Simulation summary

## CoIn4La2Ru3 [P-4m2]
r2SCAN results
DOS near EF (about ±0.2 eV): 0.638 states/eV per atom

## Al2Co5Ir [Amm2]
PBEsol results
DOS near EF (about ±0.2 eV): 1.300 states/eV per atom
degree of spin polarisation around EF: -70.75 %
largest atomic spin magnetic moment: 1.419 μ_B

## CMo3N2Ti3 [P31m], on the lattice of Zr3Ti3CN2
PBEsol results
DOS near EF (about ±0.2 eV): 0.420 states/eV per atom

## CdPbSnTe3 [P3m1]
LDA results
DOS near EF (about ±0.2 eV): 0.111 states/eV per atom

## HfMnAu6 [C2/m], +3.6% uniaxial strain along [010], other dimensions held
PBEsol results
DOS near EF (about ±0.2 eV): 0.418 states/eV per atom
degree of spin polarisation around EF: -12.15 %
largest atomic spin magnetic moment: 4.173 μ_B
E_strained − E_unstrained: 12.64 meV per atom
uniaxial stress (tension positive): 6.331 GPa

## La4SbScSe2 [P2/m], on the lattice of La4BiSbSe2
HISS results
DOS near EF (about ±0.2 eV): 0.574 states/eV per atom

## rutile ruthenium oxide, +3% shear strain between [110] and [001]
PBEsol results
DOS near EF (about ±0.2 eV): 0.588 states/eV per atom
E_strained − E_unstrained: 3.321 meV per atom
tangential stress: 3.457 GPa

## AsPd2Rh2Sb [P4mm], -2% uniaxial strain along [110]
r2SCAN+SOC results
DOS near EF (about ±0.2 eV): 0.148 states/eV per atom

## scandium monotelluride (ScTe) [P6_3/mmc], +2% biaxial strain in the (0001) plane
HSE06 results
DOS near EF (about ±0.2 eV): 0.442 states/eV per atom
E_strained − E_unstrained: 5.269 meV per atom
half-trace of the in-plane stress tensor (compression negative): 1.642 GPa

## SrNiO2 [Cmcm]
PBEsol results
DOS near EF (about ±0.2 eV): 0.689 states/eV per atom
degree of spin polarisation around EF: -43.02 %
largest atomic spin magnetic moment: 1.169 μ_B

## Hf4InBi [Cmmm]
PBEsol results
DOS near EF (about ±0.2 eV): 0.581 states/eV per atom

## Ag2CoSiTe4 [I-42m], +2.4% biaxial strain in the (001) plane, other dimensions held
vdW-DF-cx results
DOS near EF (about ±0.2 eV): 0.531 states/eV per atom
degree of spin polarisation around EF: -68.00 %
largest atomic spin magnetic moment: 2.224 μ_B

## AlIrLu [P-62m]
LDA results
DOS near EF (about ±0.2 eV): 0.599 states/eV per atom

## BiInPb [Cm]
r2SCAN results
DOS near EF (about ±0.2 eV): 0.486 states/eV per atom
G_Hill: 13.81 GPa
Hill Young's modulus EH: 37.13 GPa
ν_VRH: 0.345
polycrystalline longitudinal sound velocity: 2.478 km s⁻¹
polycrystalline transverse sound velocity: 1.207 km s⁻¹

## Br3CoK [P6_3/mmc], no spin
LDA results
DOS near EF (about ±0.2 eV): 1.145 states/eV per atom

## CMoNZr [R3m], at 3 GPa
rSCAN results
DOS near EF (about ±0.2 eV): 0.363 states/eV per atom
mean Fermi speed: 5.088 10⁵ m/s

## Mo5NbTi [Fmm2], -1% uniaxial strain along [010]
PBEsol results
DOS near EF (about ±0.2 eV): 0.829 states/eV per atom
E_strained − E_unstrained: 1.291 meV per atom
uniaxial stress (tension positive): -2.560 GPa

## CNTiZr [R3m], -2.4% uniaxial strain along [1-100]
PBEsol results
DOS near EF (about ±0.2 eV): 0.299 states/eV per atom
mean Fermi speed: 6.671 10⁵ m/s
E_strained − E_unstrained: 8.644 meV per atom
uniaxial stress (tension positive): -10.64 GPa

## NbW7 [P4/mmm], +2.4% uniaxial strain along [110]
r2SCAN-L results
DOS near EF (about ±0.2 eV): 0.364 states/eV per atom

## FeRh4Sn2Zn [P4/mmm]
r2SCAN results
remark: not the ground state
DOS near EF (about ±0.2 eV): 0.460 states/eV per atom
degree of spin polarisation around EF: -48.13 %
largest atomic spin magnetic moment: 3.410 μ_B
local orbital moment on the most magnetic species: 0.067 μ_B

## Pd3Se5Te [R3], on the lattice of Pt3TeSe5
LAK results
DOS near EF (about ±0.2 eV): 0.355 states/eV per atom

## Ag2U [Cmcm]
rVV10 results
DOS near EF (about ±0.2 eV): 1.820 states/eV per atom
degree of spin polarisation around EF: 58.56 %
largest atomic spin magnetic moment: 2.482 μ_B

## CoFe2Ni [P4/mmm], -3% biaxial strain in the (110) plane
PBEsol results
DOS near EF (about ±0.2 eV): 1.091 states/eV per atom
mean Fermi speed: 2.494 10⁵ m/s
degree of spin polarisation around EF: -73.13 %
largest atomic spin magnetic moment: 2.608 μ_B
half-trace of the in-plane stress tensor (compression negative): -15.02 GPa

## Ge2IrMn2Sc3Sn [Amm2]
r2SCAN results
DOS near EF (about ±0.2 eV): 0.408 states/eV per atom
degree of spin polarisation around EF: -6.27 %
largest atomic spin magnetic moment: 3.483 μ_B

## NbRu2Al [P4/mmm]
r2SCAN results
DOS near EF (about ±0.2 eV): 0.291 states/eV per atom
mean Fermi speed: 4.662 10⁵ m/s

## Ti2Te3 [R-3], -3% biaxial strain in the (10-10) plane
LDA results
DOS near EF (about ±0.2 eV): 0.715 states/eV per atom

## NiCo6Ge [P-6m2], -0.75% biaxial strain in the (0001) plane
LDA results
DOS near EF (about ±0.2 eV): 1.328 states/eV per atom
degree of spin polarisation around EF: -61.40 %
largest atomic spin magnetic moment: 1.331 μ_B

## CoRu2Sb [Fm-3m]
r2SCAN results
DOS near EF (about ±0.2 eV): 0.898 states/eV per atom
mean Fermi speed: 2.594 10⁵ m/s
degree of spin polarisation around EF: -12.24 %
G_Hill: 96.78 GPa
Hill Young's modulus EH: 254.2 GPa
second-order elastic constant C11: 329.1 GPa

## CoIn3Sb3 [Fmm2]
PBEsol results
DOS near EF (about ±0.2 eV): 0.608 states/eV per atom
degree of spin polarisation around EF: -1.63 %
largest atomic spin magnetic moment: 0.682 μ_B

## L11 CoPt
r2SCAN results
DOS near EF (about ±0.2 eV): 0.896 states/eV per atom
mean Fermi speed: 4.307 10⁵ m/s
degree of spin polarisation around EF: -63.18 %
largest atomic spin magnetic moment: 2.043 μ_B
observed: CoPt (P4/mmm): ordered moment 1.7 μB (powder, for Co, neutron diffraction)

## WRh2Al [P4/mmm], +2% biaxial strain in the (100) plane, other dimensions held
LDA results
DOS near EF (about ±0.2 eV): 0.340 states/eV per atom
mean Fermi speed: 5.647 10⁵ m/s
E_strained − E_unstrained: 20.52 meV per atom
half-trace of the in-plane stress tensor (compression negative): 11.75 GPa

## In6Ni2PdSn [Pm]
r2SCAN results
DOS near EF (about ±0.2 eV): 0.376 states/eV per atom